DFT results

Task: estimate the r²SCAN result for KLiInAs (R3m).
Answer: calculated band gap 0.96 eV

Task: estimate the rVV10 result for C3H3BrN2S3 (P21/m) (-1% biaxial strain in the (001) plane).
Answer: calculated band gap 1.35 eV

Q: What does revTPSS give for monoclinic RbCr₅S₈ (C2/m) (ε_biax = +1.5% in the (001) plane)?
A: The calculated band gap is 0.61 eV.

Task: estimate the vdW-DF2 result for orthorhombic ZrNbZn₆ (Cmmm) (ordered, space group Cmmm).
Answer: calculated band gap 0.00 eV

Task: estimate the r²SCAN result for orthorhombic ZrSi (Cmmm).
Answer: calculated band gap 0.00 eV
In experiments on ZrSi (phase not stated), the band gap is 0 eV (metallic, no gap).

Task: estimate the HSE result for monoclinic Ni₃AuSn₃ (Cm).
Answer: calculated band gap 0.00 eV

Task: estimate the LDA result for hexagonal Sc₃RuIr₂Al₃ (P6̄2m) ([0001] axis strained uniaxially by -3.6%).
Answer: calculated band gap 0.00 eV

Q: What does GGA-PBEsol give for orthorhombic CoPt₃ (Pmmn)?
A: The calculated band gap is 0.00 eV.

Q: What does r2SCAN-L give for orthorhombic Zr₂MoCoIr₂Si₃ (Amm2) (at the lattice parameters of Ti₂MoCoIr₂Si₃)?
A: The calculated band gap is 0.00 eV.

Task: estimate the HSE result for tetragonal CdCu₄O₅ (I4/mmm).
Answer: calculated band gap 0.00 eV

Task: estimate the HSE12s result for ZnTe.
Answer: calculated band gap 2.36 eV
Experimentally, it has a band gap of 2.25 eV (sphalerite, at Γ).

Q: What does HSE give for rhombohedral GdKS₂ (R3̄m)?
A: The calculated band gap is 2.95 eV.
Experimentally, GdKS2 (R-3m) has a band gap of 3.76 eV (doped, band edge in photoluminescence excitation).

Q: What does HSEsol+SOC give for trigonal CoPtPd₂Si₅ (P3m1) (uniaxial strain ∥ [0001]: +3%, transverse dimensions constant)?
A: The calculated band gap is 0.00 eV.

Task: estimate the GW (G₀W₀@PBE) result for LiTaO3 (R-3c) (+6.75% shear strain between [0001] and [1-100]).
Answer: calculated band gap 4.50 eV
As measured, unstrained LiTaO3 (R3c) has a band gap of 4.5 eV (UV absorption edge).

Task: estimate the HSE result for tetragonal Zr₈W (I4/mmm) ((001) plane strained biaxially by +1%, remaining dimensions unchanged).
Answer: calculated band gap 0.00 eV

Task: estimate the LDA result for In4B3As7 (R3m).
Answer: calculated band gap 0.00 eV

Q: What does r²SCAN give for ullmannite-type IrBiSe ([111] axis strained uniaxially by -1.6%)?
A: The calculated band gap is 0.68 eV.

Task: estimate the HSE result for tetragonal ZnSnSb₂ (I4̄2d).
Answer: calculated band gap 0.50 eV
When it is measured, the band gap is 0.4 eV (chalcopyrite).

Q: What does vdW-DF-C09 give for Co2CrGaO6 (R3) (-0.8% biaxial strain in the (0001) plane)?
A: The calculated band gap is 0.30 eV.

Task: estimate the r²SCAN result for Zr2CrAg (P4/mmm) (+2% biaxial strain in the (001) plane).
Answer: calculated band gap 0.00 eV

Task: estimate the GW (G₀W₀@HSE06) result for triclinic Cu₂ZnSiSSe₃ (P1).
Answer: calculated band gap 2.26 eV

Q: What does HSE give for orthorhombic BeZnSeTe (Pmm2) (ε_biax = -2% in the (010) plane)?
A: The calculated band gap is 2.09 eV.

Task: estimate the evGW0@PBEsol result for cubic CSe₂ (Pa3̄).
Answer: calculated band gap 4.50 eV

Q: What does evGW0@PBEsol give for trigonal ordered Ga₀.₅In₀.₅P (P3m1)?
A: The calculated band gap is 1.50 eV.
Experiment gives Ga0.5In0.5P (alloy, F-43m) a band gap of 1.9 eV (295 K).

Task: estimate the LDA result for Sc4BiTeSeS (P2/m).
Answer: calculated band gap 0.00 eV

Q: What does TASK give for CBr3F (Pnma)?
A: The calculated band gap is 4.14 eV.

Q: What does DSH give for tetragonal Sc₂VAsO₈ (I4̄) ([001] axis strained uniaxially by -1%)?
A: The calculated band gap is 5.33 eV.

Q: What does HSE03 give for hexagonal NbS₂ (P6̄m2)?
A: The calculated band gap is 0.00 eV.
In the lab, NbS2 (phase not stated) shows a band gap of 0 eV (a metal, no gap).

Task: estimate the HSE result for rhombohedral Pb₂CdSnTe₄ (R3m).
Answer: calculated band gap 0.55 eV

Q: What does evGW0@r2SCAN give for orthorhombic Ba₃ZrTi₂O₉ (Amm2) (ε_biax = +1% in the (001) plane)?
A: The calculated band gap is 3.78 eV.

Q: What does LDA give for trigonal In₃Al₃N₅Sb (P3m1)?
A: The calculated band gap is 0.00 eV.

Q: What does GAM give for NbCo3Si2 (P4/mmm)?
A: The calculated band gap is 0.00 eV.